{"formula": "titanium tungsten silicide (TiW5Si4)", "sg": "P4/mmm", "xc": "BEEF-vdW", "volume [A^3/atom]": 14.7}
{"formula": "tetragonal rutile SnO2", "case": "+3.6% biaxial strain in the (110) plane", "experiment": "unstrained SnO2 (P42/mnm): volume = 11.92 Å³/atom (diffraction)", "xc": "PET-OMAD-S (machine-learned potential)", "volume [A^3/atom]": 12.9}
{"formula": "potassium sodium thallium bromide (KNa2TlBr4)", "sg": "P2/m", "xc": "GGA-PBEsol", "volume [A^3/atom]": 30.5}
{"formula": "Zn2Hg2SeTe3", "sg": "P3m1", "case": "-2.4% biaxial strain in the (10-10) plane", "xc": "HISS", "volume [A^3/atom]": 29.3}
{"formula": "copper indium gallium selenide (Cu2InGaSe4)", "sg": "I-4", "xc": "GGA-PBEsol", "volume [A^3/atom]": 22.8}
{"formula": "zirconium platinum antimonide (ZrPt5Sb)", "sg": "P4/mmm", "xc": "PET-MAD-S 1.6 (machine-learned potential)", "volume [A^3/atom]": 17.8}
{"formula": "zirconium nitride (Zr3N4)", "sg": "R-3m", "experiment": "Zr3N4 (I-43d): volume = 10.94 Å³/atom (diffraction)", "xc": "PET-OMAD-S (machine-learned potential)", "volume [A^3/atom]": 12.0}
{"formula": "intermetallic ScPdNiGa", "sg": "F-43m", "xc": "r²SCAN", "volume [A^3/atom]": 14.8}
{"formula": "SnGe5S2Te4", "sg": "Cm", "case": "+2% uniaxial strain along [100]", "xc": "PET-MAD-S 1.6 (machine-learned potential)", "volume [A^3/atom]": 27.4}
{"formula": "cadmium tin oxide (CdSnO3)", "sg": "P21/m", "case": "-2.25% uniaxial strain along [010]", "xc": "WC", "volume [A^3/atom]": 15.2}
{"formula": "intermetallic Ca2Ag3La", "sg": "P4/mmm", "xc": "SevenNet-0 (machine-learned potential)", "volume [A^3/atom]": 26.6}
{"formula": "CaZn2PBr3", "sg": "Pm", "xc": "optPBE-vdW", "remark": "doubtful: it relaxed to a cell whose proportions differ from the given one's by over 8%", "volume [A^3/atom]": 30.1}
{"formula": "Cu2SiS3", "sg": "Cmc21", "case": "-3% biaxial strain in the (001) plane", "xc": "GGA-PBEsol", "volume [A^3/atom]": 16.4}
{"formula": "Be2FrBO3F2", "sg": "R32", "xc": "GGA-PBEsol", "volume [A^3/atom]": 14.0}
{"formula": "GaIn4P2Sb3", "sg": "R3m", "case": "-2% biaxial strain in the (0001) plane", "xc": "HSE06", "volume [A^3/atom]": 29.1}
{"formula": "Si2GeSn", "sg": "Fmm2", "case": "at 1 GPa", "xc": "PET-OMat-S (machine-learned potential)", "volume [A^3/atom]": 25.7}
{"formula": "CuInSi2O6", "sg": "R32", "xc": "GGA-PBEsol", "volume [A^3/atom]": 8.8}
{"formula": "Zr4Nb4AlGa3", "sg": "Amm2", "xc": "PET-MAD-S 1.6 (machine-learned potential)", "volume [A^3/atom]": 19.3}
{"formula": "Ge3Si", "sg": "R3m", "xc": "GGA-PBEsol", "volume [A^3/atom]": 22.0}
{"formula": "SnTaNbO6", "sg": "Cm", "case": "+1% biaxial strain in the (001) plane", "xc": "LDA", "volume [A^3/atom]": 14.1}
{"formula": "Mo2TaS5Se", "sg": "P3m1", "xc": "rVV10", "volume [A^3/atom]": 19.3}
{"formula": "Al3GaN2P2", "sg": "P3m1", "xc": "HSE06", "volume [A^3/atom]": 15.3}
{"formula": "HgTe", "sg": "F-43m", "experiment": "volume = 33.70 Å³/atom (diffraction)", "xc": "PBEsol+D3(BJ)", "volume [A^3/atom]": 33.3}
{"formula": "SnVS3Se", "sg": "P3m1", "xc": "LDA", "volume [A^3/atom]": 19.6}
{"formula": "Zn2BC2", "sg": "I4/mmm", "xc": "optB86b-vdW", "volume [A^3/atom]": 10.7}
{"formula": "WTiSi3C5", "sg": "P3m1", "case": "-2.4% uniaxial strain along [11-20]", "xc": "SevenNet-l3i5 (machine-learned potential)", "volume [A^3/atom]": 11.4}
{"formula": "chromium nitride (CrN)", "sg": "I4/mmm", "experiment": "CrN (Fm-3m): volume = 8.92 Å³/atom (diffraction)", "xc": "HSE03", "volume [A^3/atom]": 8.9}
{"formula": "SiC", "sg": "P3m1", "case": "+3% uniaxial strain along [11-20]", "experiment": "unstrained SiC (R3m): volume = 10.35 Å³/atom (diffraction)", "xc": "r²SCAN", "volume [A^3/atom]": 10.6}
{"formula": "Heusler Co2FeIn", "sg": "Fm-3m", "experiment": "volume = 11.67 Å³/atom (diffraction)", "xc": "r²SCAN", "volume [A^3/atom]": 13.1}
{"formula": "aluminum platinum sulfide (AlPtS2)", "sg": "R-3m", "xc": "PET-OMAD-S (machine-learned potential)", "volume [A^3/atom]": 17.5}
{"formula": "zircon-type YAsO4", "sg": "I41/amd", "experiment": "volume = 12.40 Å³/atom (diffraction)", "xc": "GGA-PBEsol", "volume [A^3/atom]": 13.1}
{"formula": "tantalum nitride (Ta2N)", "sg": "P-31m", "xc": "LAK", "volume [A^3/atom]": 13.7}